Calculated properties

Task: estimate the vdW-DF result for Cu$_{2}$GeS$_{3}$ (Cmc2$_{1}$, #36).
Answer: calculated smallest direct gap 0.647 eV
In the lab, Cu2GeS3 (Cc) shows a band gap of 1.65 eV (powder, 295 K, quantum-efficiency edge).

Q: What does r2SCAN give for NiAl (Pmmn)?
A: The lowest optical phonon at the zone centre (negative if imaginary) is 109.8 cm⁻¹.